Computed values

| compound | space group | case | method | work function [eV] | measured |
|---|---|---|---|---|---|
| B1 titanium(IV) carbide(001) | - | film thickness 10.7 Å | DFT (PBE) | 4.6 | work function 3.8 eV ((001) face, experiment quoted from Oshima et al.) |
| intermetallic PdPt(100) | P4/nmm, No. 129 | film thickness 8.2 Å | DFT (r2SCAN) | 5.1 | - |
| lithium aluminum gallium arsenide (Li2AlGa2As) | P3m1, No. 156 | (11-20) surface, film thickness 8.5 Å | DFT (PBEsol) | 3.9 | - |
| cobalt nickel silicide (CoNiSi2) | P4/mmm, No. 123 | (110) surface, film thickness 7.8 Å | DFT (PBEsol) | 4.9 | - |
| C54-titanium disilicide(001) | - | film thickness 8.5 Å | DFT (LDA) | 4.0 | TiSi2 (Fddd): work function 4 eV |
| RuIr | P-6m2 | (11-20) surface, 9.5 Å film | PW91 | 4.5 | - |
| CdGePAs(11-20) | R3m, No. 160 | film thickness 6.1 Å | DFT (PBEsol) | 5.1 | - |
| cobalt nickel silicide (CoNi2Si6) | I4/mmm, No. 139 | (100) surface, film thickness 7.6 Å | DFT (PBEsol) | 4.8 | - |